Computed values

In3GaSe3S (Cm), +1.5% uniaxial strain along [001], other dimensions held
functional: HSE06+D3(BJ)
calculated energy gap: 1.23 eV

zirconium ditelluride (Fd-3m), fixed TiTe2 cell
functional: HSE06
calculated energy gap: 0.00 eV

MgZnS2 (P3m1), +3% [1-100] uniaxial strain, lateral dimensions fixed
functional: HSE06
calculated energy gap: 3.47 eV

BaRh2GeAs (I4mm), (001) biaxial strain, ε∥ = +3%, ε⊥ = 0
functional: vdW-DF2
calculated energy gap: 0.00 eV

PSCl (P3m1)
functional: HSEsol
calculated energy gap: 1.63 eV

Ga2AlIn2As5 (R3m)
functional: PBEsol
calculated energy gap: 0.00 eV

SrNi2As2 (I4/mmm)
functional: vdW-DF3-opt1
calculated energy gap: 0.00 eV
expt.: band gap = 0 eV (a metal, no gap)

CuNbO3 (C2/m), biaxially strained by +2.4% in the (001) plane
functional: DD-r2SCANH
calculated energy gap: 2.38 eV
expt.: unstrained CuNbO3 (C2/m): band gap = 2.0 eV

Mo3As2P (P-62c)
functional: HISS
calculated energy gap: 0.00 eV

La2O2BrI (P4mm)
functional: SCAN+rVV10
calculated energy gap: 3.92 eV

VWN2 (P-62m)
functional: HSEsol
calculated energy gap: 0.00 eV

Cd3ZnO4 (P-43m), biaxially strained by +0.5% in the (110) plane
functional: HISS
calculated energy gap: 2.02 eV
expt.: unstrained Cd3ZnO4 (alloy, Fm-3m): optical gap = 2.8 eV

beta-tungsten monoboride
functional: r2SCAN+rVV10
calculated energy gap: 0.00 eV
expt.: band gap = 0 eV (a metal, no gap)

Li2CdGeSe2Te2 (C2)
functional: HSE06
calculated energy gap: 1.96 eV

PbRuTeO6 (P312), biaxially strained by +2% in the (0001) plane
functional: HISS
calculated energy gap: 2.96 eV

Ga2AlB3N2P4 (Cm)
functional: r2SCAN
calculated energy gap: 0.46 eV

Cr3N (P6322)
functional: HSE06
calculated energy gap: 0.00 eV

Ba3PtO4 (I4/mmm)
functional: RS-DDH
calculated energy gap: 3.33 eV

Bi3AsSe6 (R3m), biaxially strained by +2% in the (0001) plane
functional: AK13
calculated energy gap: 0.56 eV

SnGe2Se6 (C2/m), fixed SnPt2Se6 cell
functional: HISS+SOC
calculated energy gap: 0.00 eV

AsSeCl (P3m1)
functional: HSE06+D3
calculated energy gap: 1.77 eV

LaS2 (P21/c), on the lattice of LaSe2
functional: LDA
calculated energy gap: 0.63 eV

strontium orthostannate (Cmce), biaxially strained by -2% in the (100) plane
functional: PBEsol
calculated energy gap: 3.19 eV
expt.: unstrained Sr2SnO4 (Cmce): optical gap = 4.6 eV (roughly, at an unstated temperature, by optical absorption)

Ga3AlSb2As2 (Amm2)
functional: r2SCANh
calculated energy gap: 0.84 eV

MgZn2In2Se6 (P1), biaxially strained by +2% in the (100) plane
functional: PBEsol
calculated energy gap: 0.90 eV

NaPN2 (I-42d), fixed CuPN2 cell
functional: PBEsol
calculated energy gap: 4.05 eV

CsKScBiTe4 (P2/m)
functional: LDA
calculated energy gap: 1.32 eV

NaCa2AsO (P4/mmm)
functional: PBEsol
calculated energy gap: 0.83 eV

Cu2Al (Cmc21)
functional: LAK
calculated energy gap: 0.00 eV

NaMoTl2F6 (Fm-3m)
functional: GW (G0W0 from HSE06)
calculated energy gap: 4.09 eV

BaAs2B2O7 (R32)
functional: PBEsol
calculated energy gap: 3.70 eV

Na2PtI6 (R-3), +1.5% uniaxial strain along [11-20]
functional: r2SCAN
calculated energy gap: 1.20 eV